| Formula | Symmetry | System | Functional | Result | observed |
|---|---|---|---|---|---|
| CdO | Fm-3m | +1.6% uniaxial strain along [111] | PBE+D3(BJ) | DOS near E_F (about ±0.2 eV) 0.041 states/eV per atom | - |
| SrGa4 | I4/mmm | - | DFT-r2SCAN | DOS near E_F (about ±0.2 eV) 0.185 states/eV per atom | - |
| L12 Cu₃Pt | - | ε_biax = +1.5% in the (111) plane | DFT-PBE | DOS near E_F (about ±0.2 eV) 0.431 states/eV per atom; ⟨v_F⟩ 5.522 10⁵ m/s; strain energy per atom 4.550 meV per atom; mean in-plane stress σ_∥ (positive = tensile) 3.866 GPa | - |
| fluorite-type Ga₂Au | - | ε_biax = +1.5% in the (001) plane | DFT-PBEsol | DOS near E_F (about ±0.2 eV) 0.314 states/eV per atom; ⟨v_F⟩ 11.06 10⁵ m/s; Drude plasma energy ħω_p averaged over directions 7.667 eV; ω_p (basal plane) 7.788 eV; c-axis unscreened plasma energy 7.418 eV; (ρλ)_avg over directions 10.17 10⁻¹⁶ Ω m² | - |
| ZrHfCSi | P4/mmm, No. 123 | - | AM05 | DOS near E_F (about ±0.2 eV) 0.184 states/eV per atom; ⟨v_F⟩ 4.280 10⁵ m/s | - |
| NbTaC₂ | R3̄m, No. 166 | - | LAK | DOS near E_F (about ±0.2 eV) 0.312 states/eV per atom; ⟨v_F⟩ 8.140 10⁵ m/s | - |
| bcc Ag | - | - | DFT-r2SCAN | DOS near E_F (about ±0.2 eV) 0.270 states/eV per atom; ⟨v_F⟩ 14.48 10⁵ m/s; Drude plasma energy ħω_p averaged over directions 9.405 eV; (ρλ)_avg over directions 8.315 10⁻¹⁶ Ω m²; total energy with respect to the face-centered cubic phase 31.02 meV per atom | Ag (Fm-3m): plasma energy = 9 eV (approximate, Drude plasma energy) |
| ZrHf₂C₃ | P3̄m1, No. 164 | - | DFT-PBE | DOS near E_F (about ±0.2 eV) 0.143 states/eV per atom | - |
| ε-Ti₂N | - | - | DFT-r2SCAN | DOS near E_F (about ±0.2 eV) 0.453 states/eV per atom; Drude plasma energy ħω_p averaged over directions 3.913 eV; ω_p (basal plane) 3.086 eV; c-axis unscreened plasma energy 5.184 eV; (ρλ)_avg over directions 13.05 10⁻¹⁶ Ω m²; basal-plane ρλ 21.13 10⁻¹⁶ Ω m² | - |
| AlRhLi₂ | F4̄3m, No. 216 | - | DFT-PBEsol | DOS near E_F (about ±0.2 eV) 0.328 states/eV per atom; ⟨v_F⟩ 7.808 10⁵ m/s; Hill-averaged shear modulus G_H 40.13 GPa; Hill-averaged Young's modulus 104.5 GPa; elastic modulus C11 116.5 GPa; elastic modulus C12 73.22 GPa | - |
| AgTi | P4/nmm, No. 129 | at the lattice parameters of TiCd | DFT-PBEsol | DOS near E_F (about ±0.2 eV) 0.826 states/eV per atom | - |
| MgYGe | P6₃/mmc, No. 194 | at the lattice parameters of YAuGe | DFT-PBE | DOS near E_F (about ±0.2 eV) 0.537 states/eV per atom | - |
| D022 Al₃Ti | - | - | DFT-PBE | DOS near E_F (about ±0.2 eV) 0.441 states/eV per atom; ⟨v_F⟩ 4.597 10⁵ m/s | - |
| Cu₂La | P6/mmm, No. 191 | +2.4% strain applied along the [0001] axis | DFT (LDA) | DOS near E_F (about ±0.2 eV) 0.583 states/eV per atom; ⟨v_F⟩ 5.611 10⁵ m/s; strain energy per atom 2.007 meV per atom; σ_uniaxial (tensile > 0) 1.292 GPa | - |
| rocksalt TaC | Fm3̄m, No. 225 | ε_biax = +1.6% in the (001) plane | DFT-PBE | DOS near E_F (about ±0.2 eV) 0.324 states/eV per atom; ⟨v_F⟩ 9.424 10⁵ m/s; strain energy per atom 13.17 meV per atom; mean in-plane stress σ_∥ (positive = tensile) 11.66 GPa | - |
| AlCu₂Ti | Fm3̄m, No. 225 | at p = 8 GPa | DFT-PBEsol | DOS near E_F (about ±0.2 eV) 0.412 states/eV per atom; ⟨v_F⟩ 5.022 10⁵ m/s; Hill-averaged shear modulus G_H 74.12 GPa; Hill-averaged Young's modulus 195.8 GPa; elastic modulus C11 226.0 GPa; elastic modulus C12 160.5 GPa | - |
| AuLi₃ | Fm3̄m, No. 225 | - | DFT-PBE | DOS near E_F (about ±0.2 eV) 0.332 states/eV per atom; ⟨v_F⟩ 7.233 10⁵ m/s | - |
| Ti2NbCN2 | I4mm | on the lattice of Hf2NbCN2 | DFT-PBEsol | DOS near E_F (about ±0.2 eV) 0.381 states/eV per atom | - |
| VNb | Pm3̄m, No. 221 | - | revPBE | DOS near E_F (about ±0.2 eV) 1.907 states/eV per atom; ⟨v_F⟩ 3.847 10⁵ m/s | - |
| AlB2-type HfB₂ | - | - | DFT-r2SCAN | DOS near E_F (about ±0.2 eV) 0.097 states/eV per atom | - |
| Pb₂Ni₃O₂ | R3̄m, No. 166 | - | DFT-PBEsol | DOS near E_F (about ±0.2 eV) 0.426 states/eV per atom; Hill-averaged shear modulus G_H 29.48 GPa; Hill-averaged Young's modulus 76.02 GPa; elastic modulus C11 119.8 GPa; elastic modulus C12 66.80 GPa; elastic modulus C13 32.62 GPa | - |
| AlB2-type TiB₂ | P6/mmm, No. 191 | - | DFT-PBEsol | DOS near E_F (about ±0.2 eV) 0.130 states/eV per atom; Drude plasma energy ħω_p averaged over directions 3.588 eV; ω_p (basal plane) 3.695 eV; c-axis unscreened plasma energy 3.365 eV; (ρλ)_avg over directions 22.93 10⁻¹⁶ Ω m²; basal-plane ρλ 21.07 10⁻¹⁶ Ω m² | - |
| hcp Li | P6₃/mmc, No. 194 | +1.5% strain applied along the [0001] axis | DFT-PBE | DOS near E_F (about ±0.2 eV) 0.485 states/eV per atom; ⟨v_F⟩ 7.829 10⁵ m/s; Drude plasma energy ħω_p averaged over directions 6.574 eV; ω_p (basal plane) 6.631 eV; c-axis unscreened plasma energy 6.459 eV; (ρλ)_avg over directions 9.587 10⁻¹⁶ Ω m² | unstrained Li (Im-3m): plasma energy = 6.4 eV (Drude fit to optical data) |
| C15 Zn₂Hf | - | ε_biax = +1.6% in the (001) plane | DFT (LDA) | DOS near E_F (about ±0.2 eV) 1.106 states/eV per atom; strain energy per atom 6.722 meV per atom; mean in-plane stress σ_∥ (positive = tensile) 4.280 GPa | - |
| SnSi₃ | P3m1, No. 156 | at the lattice parameters of GeSi₃ | revPBE | DOS near E_F (about ±0.2 eV) 0.112 states/eV per atom | - |
| L10 TiGa | P4/mmm | - | DFT-PBEsol | DOS near E_F (about ±0.2 eV) 0.699 states/eV per atom; ⟨v_F⟩ 4.251 10⁵ m/s; Drude plasma energy ħω_p averaged over directions 4.974 eV; ω_p (basal plane) 5.260 eV; c-axis unscreened plasma energy 4.346 eV; (ρλ)_avg over directions 9.398 10⁻¹⁶ Ω m² | - |
| CuAl₂ | Immm, No. 71 | - | DFT (LDA) | DOS near E_F (about ±0.2 eV) 0.329 states/eV per atom; ⟨v_F⟩ 11.05 10⁵ m/s | - |
| AlMo₂Ti | P4/mmm, No. 123 | - | DFT-r2SCAN | DOS near E_F (about ±0.2 eV) 0.594 states/eV per atom; ⟨v_F⟩ 4.086 10⁵ m/s; Hill-averaged shear modulus G_H 81.09 GPa; Hill-averaged Young's modulus 209.4 GPa; elastic modulus C11 254.8 GPa; elastic modulus C12 136.7 GPa | - |
| L10 ZnPt | P4/mmm, No. 123 | at p = 5 GPa | optB88-vdW | DOS near E_F (about ±0.2 eV) 0.223 states/eV per atom; ⟨v_F⟩ 11.24 10⁵ m/s | - |
| NbSiAs | P4/nmm, No. 129 | ε_biax = -2.4% in the (001) plane | DFT-PBEsol | DOS near E_F (about ±0.2 eV) 0.190 states/eV per atom; Drude plasma energy ħω_p averaged over directions 2.135 eV; ω_p (basal plane) 2.277 eV; c-axis unscreened plasma energy 1.817 eV; (ρλ)_avg over directions 49.29 10⁻¹⁶ Ω m²; basal-plane ρλ 41.47 10⁻¹⁶ Ω m² | - |
| Ta2RuCu | I4/mmm | - | DFT-r2SCAN | DOS near E_F (about ±0.2 eV) 0.665 states/eV per atom; ⟨v_F⟩ 4.937 10⁵ m/s; Drude plasma energy ħω_p averaged over directions 5.741 eV; ω_p (basal plane) 5.841 eV; c-axis unscreened plasma energy 5.535 eV; (ρλ)_avg over directions 8.430 10⁻¹⁶ Ω m² | - |
| CaZn2Sb2 | P-3m1 | -1% biaxial strain in the (0001) plane | optB86b-vdW | DOS near E_F (about ±0.2 eV) 0.035 states/eV per atom; strain energy per atom 1.481 meV per atom; mean in-plane stress σ_∥ (positive = tensile) -0.994 GPa | - |